compound & space group & system & experimental value & method & remark & result \\
\hline
In2NP & P3m1 & - & - & DFT-r2SCAN & without LO-TO splitting & highest-frequency Γ mode without LO–TO splitting 540 cm-1 \\
Ca$_2$AgCd & P4/mmm & at the lattice parameters of Ca$_2$AgIn & - & DFT-HSE06 & - & D(E) averaged from about 0.2 eV below to about 0.2 eV above E$_F$ 0.688 states/eV per atom; average v$_F$ 5.959 10⁵ m/s \\
ZrS2 & P63mc & -4.5% biaxial strain in the (0001) plane & unstrained ZrS2 (1T trigonal, P-3m1): highest zone-centre phonon = 334 cm⁻¹ (300 K, micro-Raman spectroscopy) & rev-vdW-DF2 & without LO-TO splitting & highest-frequency Γ mode without LO–TO splitting 373 cm-1 \\
Au5Sn & C2 & - & - & MS-B86bl & - & D(E) averaged from about 0.2 eV below to about 0.2 eV above E$_F$ 0.272 states/eV per atom \\
BiScSb$_2$S$_6$ & R3m & - & - & M08-HX & - & computed band gap 3.4 eV \\
SiGe$_4$C & P3m1 & under uniaxial strain of +0.75% in the [1$\bar{1}$00] direction & - & DFT (LDA) & - & cell volume per atom 18 A^3/atom \\
PtTe2 & P-3m1 & - & - & DFT (LDA) & doubtful & average v$_F$ 5.613 10⁵ m/s \\
N4RuTiW2 & Pmm2 & lattice parameters set to TiNbW2N4 values & - & DFT-HSE06 & - & computed band gap 0.0 eV \\
Zn$_4$S$_2$SeTe & I$\bar{4}$2m & - & - & DFT-r2SCAN & - & density 4.924 g/cm^3; mean nearest-neighbour (NN) spacing 2.410 Å; a-axis lattice constant 5.647 Å; cell length c 11.26 Å; mean Zn-site bond distance (CN = 4) 2.446 Å \\
AlBAs$_2$ & R3m & under uniaxial strain of -2% in the [1$\bar{1}$00] direction & - & CAM-B3LYP & - & cell volume per atom 18 A^3/atom \\
MnFe$_2$Si & Fm$\bar{3}$m & under uniaxial strain of +0.75% in the [001] direction & unstrained MnFe2Si (Fm-3m): volume = 10.92 Å³/atom (diffraction) & DFT-PBEsol & - & cell volume per atom 11 A^3/atom \\
AgNi3N & Pm-3m, #221 & - & - & r2SCAN+SOC & - & D(E) averaged from about 0.2 eV below to about 0.2 eV above E$_F$ 0.728 states/eV per atom; maximum local spin moment 0.357 Bohr magnetons; largest orbital moment magnitude on any atom 0.040 Bohr magnetons \\
CdZn$_3$W$_4$Se$_{16}$ & P2 & - & - & DFT-HSE06 & - & computed band gap 0.0 eV \\
In$_2$BAlSb$_4$ & Pm & - & - & r2SCAN+SOC & - & D(E) averaged from about 0.2 eV below to about 0.2 eV above E$_F$ 0.059 states/eV per atom \\
Tl$_2$SCl$_6$ & Immm & at the lattice parameters of K$_2$SCl$_6$ & - & DFT-HSE06 & without LO-TO splitting & highest-frequency Γ mode without LO–TO splitting 339 cm-1 \\
ScYN2 & Cmmm & - & - & DFT-HSE06 & - & computed lowest direct bandgap 1.101 eV \\